DFT results

* Mg5In intermetallic (space group No. 189): PBEsol resistivity from phonons at 300 K (in the basal plane) 7.358 μΩ cm, resistivity from phonons at 300 K (along c) 7.568 μΩ cm, electron-phonon coupling constant λ 0.361, electrons' mean free path at 300 K 14.05 nm
* aluminum antimonide (AlSb): HSE06 calculated smallest direct gap 2.216 eV; vs measured: smallest direct gap = 2.3 eV
* calcium iron oxide (CaFeO2) (space group No. 12): r²SCAN net moment 0.89 μB/atom
* ordered Mg0.5Zn0.5S (space group No. 115), ε_biax = -1% in the (001) plane: r²SCAN strain normal to the (001) plane 1.280 %
* zirconium palladium oxide (ZrPd2O6) (space group No. 162): r2SCAN+rVV10 energy of formation -1.56 eV/atom
* CdI2-type hafnium diselenide: r2SCAN+D3(BJ) lowest optical phonon at the zone centre (negative if imaginary) 105.6 cm⁻¹, mean lattice thermal conductivity at 300 K 8.585 W/(m K), lattice thermal conductivity across the c axis at 300 K 11.96 W/(m K), mean lattice thermal conductivity at 300 K with a single isotope of each element 8.678 W/(m K)
* calcium magnesium sulfide (Ca2MgS3) (space group No. 164): r²SCAN lowest optical phonon at the zone centre (negative if imaginary) 128.1 cm⁻¹, mean electronic relative permittivity 4.748, long-wavelength refractive index (mean over directions) 2.179, birefringence (extraordinary less ordinary index) 0.005
* half-Heusler GeHfPt (space group No. 216): B3PW91 calculated band gap 2.12 eV
* BeCd4MgSe2Te4 (space group No. 5): PBEsol calculated band gap 0.93 eV
* ordered Si0.125Ge0.875 (space group No. 115), under an applied pressure of 4 GPa: HSE06 calculated band gap 0.89 eV
* As2BiSc3 (space group No. 164): HSE06 density of states within about 0.2 eV of the Fermi level 0.195 states/eV per atom
* O12SbY6 (space group No. 148): r²SCAN density 5.455 g/cm³, mean distance to the nearest neighbour 2.128 Å, lattice constant a 9.803 Å, lattice constant c 9.297 Å, mean distance from the Sb site to its 6 nearest neighbours 2.003 Å